DFT results

With r2SCAN+D3(BJ), we obtain for ordered GaSe0.75S0.25 (P3m1, trigonal) (biaxially strained by -4.5% in the (0001) plane) an electron effective mass of 0.54 m₀.
Calculations on Cu2PbSiO4 (Pmmm) with PBE+D3(BJ) yield a formation energy of -0.86 eV per atom.
Calculations on HfZrO4 (P-4m2) with PBE0@PBE yield a calculated minimum direct band gap of 7.062 eV.
Calculations on β-Mg3As2 (P-3m1) with WC yield a formation energy of -0.62 eV per atom. When Mg3As2 (phase not stated) is measured, the formation enthalpy is -0.91 eV/atom (298 K, Knudsen effusion mass spectrometry).
With PBE+D3(BJ), we obtain for ordered TiS1.5Se0.5 (P3m1, trigonal) a DOS within ~0.2 eV of EF of 0.225 states/eV per atom.
With GGA-PBEsol, we obtain for fcc Ru a DOS within ~0.4 eV of EF of 1.054 states/eV per atom.
With r²SCAN, we obtain for La2O6RuTi (Fm-3m, cubic) a calculated band gap of 0.48 eV.
Calculations on GeO6SiTi (P2, monoclinic) (under uniaxial strain of -1% in the [010] direction) with HSE yield a calculated minimum direct band gap of 6.116 eV.
With GGA-PBEsol, we obtain for ordered Sn0.5Ge0.5Si2N4 (Pm, monoclinic) (biaxially strained by -3% in the (001) plane) an electron effective mass of 0.49 m₀.
Calculations on CaCo2Zn9 (P6/mmm, hexagonal) (biaxially strained by -2.4% in the (0001) plane) with GGA-PBEsol yield a lattice strain Δd/d0 of the (0001) planes of 4.408 %.
With rSCAN, we obtain for CoNi2PtSi4 (Pm, monoclinic) (biaxially strained by -1.2% in the (001) plane) a DOS within ~0.2 eV of EF of 0.260 states/eV per atom.
Calculations on Lu2Ni12P7 (P-6, hexagonal) with GGA-PBEsol yield a calculated band gap of 0.00 eV.
With HSE03, we obtain for anatase (O2Ti) (pressure: 9 GPa) a calculated minimum direct band gap of 3.776 eV. In the lab, O2Ti (anatase, I41/amd) at ambient pressure shows a smallest direct gap of 3.98 eV (experiment quoted from earlier work).
With GGA-PBEsol, we obtain for a sheet of GeSSe (biaxial in-plane strain ε = -1.5%) (remark: doubtful: the k-mesh, or the interpolation on it, may be too coarse) a strain energy of 4.662 meV per atom and an average in-plane stress (tensile positive) of -0.921 N/m.
Calculations on B20 NiSi with PET-OMat-S (machine-learned potential) yield a volume of 11.4 Å³ per atom. Experiment gives NiSi (Pnma) a volume of 12.15 Å³/atom (diffraction).
With MACE-MPA-0 (machine-learned potential), we obtain for CNVW (Pmm2, orthorhombic) a wavenumber of the lowest-lying optical phonon at the Brillouin zone centre (negative if imaginary) of 146.5 cm-1.
With GGA-PBE, we obtain for cubic F2Sr (Fm-3m, cubic) (biaxially strained by +1% in the (110) plane) a static dielectric constant κ of 8.1. Measurements on unstrained F2Sr (Fm-3m) find a static permittivity of 6.5 (300 K, 500 Hz to 100 GHz).
Calculations on TlAgI2 (P4/mmm) with DFT-LDA yield a volume of 29.1 Å³ per atom. As measured, TlAgI2 (I4/mcm) has a volume of 33.30 Å³/atom (diffraction).
With RPBE, we obtain for zinc-blende InP (F-43m) (-3% biaxial strain in the (001) plane) a strain energy of 13.32 meV per atom and a mean in-plane stress (negative in compression) of -2.684 GPa.
Calculations on LaNbO6Sr2 (Pmm2, orthorhombic) with PBE0@PBE yield a calculated band gap of 4.75 eV.
Calculations on Al2CaSi2 (P-3m1, trigonal) (biaxially strained by +3% in the (0001) plane) with r²SCAN yield a volume of 22.0 Å³ per atom. When unstrained Al2CaSi2 (P-3m1) is measured, the volume is 21.11 Å³/atom (diffraction).
Calculations on ordered PtGe0.5Si0.5 (Pmn21, orthorhombic) (biaxially strained by -0.5% in the (010) plane) with PET-OMat-S (machine-learned potential) yield a strain energy of 0.448 meV per atom and a mean in-plane stress (negative in compression) of -0.914 GPa.
With r²SCAN, we obtain for S6SiW6Zn (P-6, hexagonal) a calculated band gap of 0.00 eV.
With r2SCAN+rVV10, we obtain for O2Sn (P3121, trigonal) (remark: doubtful: it includes the strain energy of another functional's geometry) a formation energy of -1.52 eV per atom. Experiment gives O2Sn (tetragonal, P42/mnm) a formation enthalpy of -580.7 kJ/mol (298 K).
Calculations on ordered Sn0.5Ge0.5O2 (Cmmm, orthorhombic) (biaxially strained by -1.5% in the (010) plane) with rigid-ion Morse (force field) yield a volume of 10.4 Å³ per atom.
With mBJ, we obtain for F4KMgNa (I4mm, tetragonal) ((001) plane strained biaxially by -3.6%, remaining dimensions unchanged) a calculated band gap of 11.02 eV.
Calculations on LaSn3 (Pm-3m, cubic) (lattice parameters set to LaPb3 values) with PBE+D3 (remark: doubtful) yield an avg. Fermi velocity vF of 6.031 10⁵ m/s.
Calculations on ordered PbZr0.5Ti0.5O3 (Pmm2, orthorhombic) (biaxially strained by -0.5% in the (100) plane) with r²SCAN yield a calculated minimum direct band gap of 2.677 eV.
With vdW-DF-C09, we obtain for BGaP2 (R3m, rhombohedral) a formation energy of -0.16 eV per atom.
With PET-OMat-S (machine-learned potential), we obtain for ordered Ge0.25Si0.75 (C2/m, monoclinic) (pressure: 2 GPa) a volume of 20.6 Å³ per atom.
Calculations on AuInSeTe (P3m1, trigonal) with SevenNet-l3i5 (machine-learned potential) yield an elastic modulus C44 of 2.92 GPa, a Poisson's ratio from the Hill-averaged bulk and shear moduli of 0.430, a longitudinal acoustic velocity (polycrystalline average) of 2.790 km/s, an aggregate shear-wave velocity VS of 0.979 km/s and a Debye characteristic temperature from elastic data of 104.6 K.
With LAK, we obtain for Mg2O3Zn (P3m1, trigonal) (P3m1-type order, 33% pairs of dissimilar atoms) (remark: doubtful: it includes the strain energy of another functional's geometry) a total energy minus that of the P3m1 configuration in which 17% of pairs are unlike of -1.421 meV per atom.